Simulation summary

When chalcopyrite-type CuPN2 is calculated with DFT-HSE06, the lattice parameter along the a axis is 4.483 Å, the c is 7.620 Å, the mass per unit volume is 5.315 g/cc, the avg. NN distance r_NN is 1.757 Å, the min. N–1NN distance is 1.637 Å and the maximum distance from N to its first-shell neighbors is 1.637 Å. Experiment gives it a = 4.503, c = 7.616 Å (powder X-ray diffraction).

We ran DFT-r2SCAN on Pb3MgHg2Te6 (Cmmm) (at 8 GPa) and found that its lattice parameter along the a axis is 6.067 Å, its b is 17.94 Å, its c is 6.079 Å, its mass per unit volume is 9.097 g/cc, its avg. NN distance r_NN is 2.935 Å and its min. Te–1NN distance is 2.798 Å.

We ran DFT-r2SCAN on Ga4In3P5As2 (R3m, no. 160) (-3% biaxial strain in the (0001) plane) and found that its lattice parameter along the a axis is 3.911 Å, its c is 70.53 Å, its mass per unit volume is 4.948 g/cc, its avg. NN distance r_NN is 2.398 Å, its min. P–1NN distance is 2.341 Å and its maximum distance from P to its first-shell neighbors is 2.548 Å.

When pyrochlore Lu2Pt2O7 (-2.4% biaxial strain in the (111) plane) is calculated with DFT-r2SCAN, the lattice parameter along the a axis is 10.02 Å, the mass per unit volume is 11.28 g/cc, the avg. NN distance r_NN is 2.042 Å, the min. O–1NN distance is 1.993 Å, the maximum distance from O to its first-shell neighbors is 2.204 Å and the (111) out-of-plane strain is 1.997 %.

When Cd2Y3 (P4/mmm) (at 6 GPa) is calculated with DFT-r2SCAN, the lattice parameter along the a axis is 3.599 Å, the c is 19.49 Å, the mass per unit volume is 6.469 g/cc, the avg. NN distance r_NN is 3.172 Å and the average distance from the Cd site to its 8 nearest neighbors is 3.145 Å.

When Ga2SeSTe (Cc, no. 9) is calculated with DFT-r2SCAN, the lattice parameter along the a axis is 10.25 Å, the b is 10.20 Å, the c is 7.212 Å, the mass per unit volume is 4.564 g/cc, the avg. NN distance r_NN is 2.387 Å and the interaxial angle β in the conventional cell is 133.2 deg.

We ran DFT-HSE06 on CdPb4Se5 (I4/mmm, no. 139) and found that its lattice parameter along the a axis is 4.333 Å, its c is 30.24 Å, its mass per unit volume is 7.815 g/cc and its avg. NN distance r_NN is 2.878 Å.

When AgCu2O4 (P-1, no. 2) (P-1 order with 67% unlike pairs) is calculated with DFT-PBEsol, the lattice parameter along the a axis is 4.098 Å, the b is 4.122 Å, the c is 5.234 Å, the mass per unit volume is 5.644 g/cc and the avg. NN distance r_NN is 1.871 Å.

We ran r²SCAN+D3(BJ) on C24H16N2 (P2_1/c, no. 14) and found that its lattice parameter along the a axis is 17.20 Å, its b is 6.182 Å, its c is 7.248 Å, its mass per unit volume is 1.442 g/cc, its avg. NN distance r_NN is 1.151 Å and its interaxial angle β in the conventional cell is 96.34 deg.

We ran DFT-r2SCAN on Na2MgIBr3 (Immm, no. 71) (at 1.5 GPa) and found that its lattice parameter along the a axis is 5.161 Å, its b is 5.678 Å, its c is 14.54 Å, its mass per unit volume is 3.404 g/cc, its avg. NN distance r_NN is 2.654 Å and its average distance from the Na site to its 9 nearest neighbors is 3.520 Å.

We ran DFT-PBEsol on Ag2CoGeSe4 (Pmn2_1, no. 31) (spins parallel) and found that its lattice parameter along the a axis is 7.767 Å, its b is 7.163 Å, its c is 6.694 Å, its mass per unit volume is 5.914 g/cc and its avg. NN distance r_NN is 2.393 Å.

We ran DFT-r2SCAN on Cs2FeBrF6 (I4/mmm, no. 139) (+1.2% uniaxial strain along [110]) and found that its lattice parameter along the a axis is 7.065 Å, its c is 8.055 Å, its mass per unit volume is 4.259 g/cc, its avg. NN distance r_NN is 2.192 Å, its min. Cs–1NN distance is 3.254 Å and its maximum distance from Cs to its first-shell neighbors is 3.533 Å.